With PET-OMat-S (machine-learned potential), we obtain for orthorhombic CrFeB2 [#63] an atomic volume of 8.3 Å³/atom.
With GGA-PBEsol, we obtain for trigonal SrFe2Se6 [#162] (at 1 GPa) (remark: doubtful: the cells may differ in a second way, such as a distortion that only some of them made, so their differences needn't come from the stated change) an atomic volume of 21.9 Å³/atom.
Calculations on monoclinic Mo2ReSSe5 [#8] (at 8 GPa) with rev-vdW-DF2 yield an atomic volume of 17.7 Å³/atom.
Calculations on rhombohedral MgHg3S4 [#160] (+1.6% biaxial strain in the (0001) plane) with MACE-MPA-0+D3(BJ) (machine-learned potential) yield an atomic volume of 25.6 Å³/atom.
Calculations on tetragonal Cd4HgSe5 [#139] with GAM yield an atomic volume of 26.0 Å³/atom.
Calculations on monoclinic Ca2NiN2 [#12] (+0.5% uniaxial strain along [010]) with GGA-PBEsol yield an atomic volume of 14.7 Å³/atom. When unstrained Ca2NiN2 (I4/mmm) is measured, the volume is 15.56 Å³/atom (297 K, diffraction).
With GGA-PBEsol, we obtain for orthorhombic AsTaO4 [#36] an atomic volume of 13.0 Å³/atom.
Calculations on cubic GeTe (at 4 GPa) with HSEsol (remark: doubtful: the result may have an error that comes from the set-up or the analysis) yield an atomic volume of 24.6 Å³/atom. Measurements on GeTe (Fm-3m) at ambient pressure find a volume of 27.16 Å³/atom (diffraction).
With DFT-LDA, we obtain for orthorhombic VRuCoNi [#47] an atomic volume of 11.2 Å³/atom.
With GGA-PBEsol, we obtain for Co2Pt2NiAl5 [Amm2] (-1.2% uniaxial strain along [010]) an atomic volume of 12.6 Å³/atom.
Calculations on KLiNb2S6 [R3] (+2% biaxial strain in the (10-10) plane) with MACE-MPA-0 (machine-learned potential) yield an atomic volume of 26.6 Å³/atom.
With rev-vdW-DF2, we obtain for rhombohedral S (at 0.5 GPa) an atomic volume of 21.9 Å³/atom. Measurements on S (R-3) at ambient pressure find a volume of 23.56 Å³/atom (183 K, diffraction).
Calculations on hexagonal Zr6InSi [#187] with GGA-PBEsol yield an atomic volume of 20.4 Å³/atom.
Calculations on SnReTe4 [P2/m] with optB88-vdW yield an atomic volume of 29.9 Å³/atom.
Calculations on rhombohedral LuCuO3 [#167] with GGA-PBEsol yield an atomic volume of 10.3 Å³/atom.
Calculations on triclinic Pb4Cd2O4BrCl3 [#1] (-0.75% biaxial strain in the (010) plane) with r2SCAN+rVV10 yield an atomic volume of 21.6 Å³/atom.